compound, space group, system, method, result, expt.
perovskite KMgF3, -, -, GGA-PBEsol, volume 12.7 Å³/atom, volume 12.70 Å³/atom (diffraction)
ordered In0.75Al0.25P0.5As0.5, No. 8, -1% (001) biaxial strain, PET-OMat-S (machine-learned potential), "energy relative to the unstrained cell 1.679 meV/atom; mean in-plane stress, positive in tension -1.029 GPa", -
YIn4N5, No. 87, -, GGA-PBEsol, hole mass (harmonic mean over directions) 0.554 m_e; shear modulus (Hill average) 100.2 GPa; Young's modulus (Hill average) 251.9 GPa; elastic constant C11 304.0 GPa; elastic constant C12 115.3 GPa, -
ScAlO3, No. 12, -, LDA, lattice constant a 10.86 Å; lattice constant b 2.963 Å; lattice constant c 6.495 Å; density 3.946 g/cm³; mean distance to the nearest neighbour 1.898 Å; β of the conventional cell 105.0 °, "ScAlO3 (perovskite, Pnma): density 4.28 g/cm³"
3R graphite (C), -, C2/m symmetry prior to optimization, GFN1-xTB (tight binding), energy relative to the P63/mmc structure -0.01 meV/atom, -
Pt4Ni2Ge3, No. 38, uniaxial [001] strain of +0.5%, GGA-PBEsol, longest distance from Ge to its first shell of neighbours 2.695 Å; mean transverse strain -0.244 %, -
GeC, No. 166, -, PET-OMat-S (machine-learned potential), bulk modulus 124 GPa, -
GaAl2B3N6, P3m1, -, GW (G0W0@PBE), calculated band gap 4.93 eV, -
MnSnBi, No. 69, -, LDA, density of states within about 0.2 eV of the Fermi level 0.609 states/eV per atom; spin polarisation near the Fermi level -15.76 %; shear modulus (Hill average) 29.67 GPa; Young's modulus (Hill average) 76.80 GPa; largest spin moment on one atom 3.340 μB; Poisson's ratio (Hill average) 0.294, -
zinc-blende AlSb, -, -, LDA, lattice constant a 6.130 Å; density 4.290 g/cm³; mean distance to the nearest neighbour 2.654 Å; shortest distance from Sb to its first shell of neighbours 2.654 Å; longest distance from Sb to its first shell of neighbours 2.654 Å, "a = 6.136 Å (sphalerite, 298 K), density 4.26 g/cm³ (300 K)"
ordered HgS0.25Se0.75, No. 6, -, GGA-PBEsol, volume 28.1 Å³/atom, -
Sn3CdSe4, No. 12, -, rev-vdW-DF2, density of states within about 0.4 eV of the Fermi level 0.085 states/eV per atom, -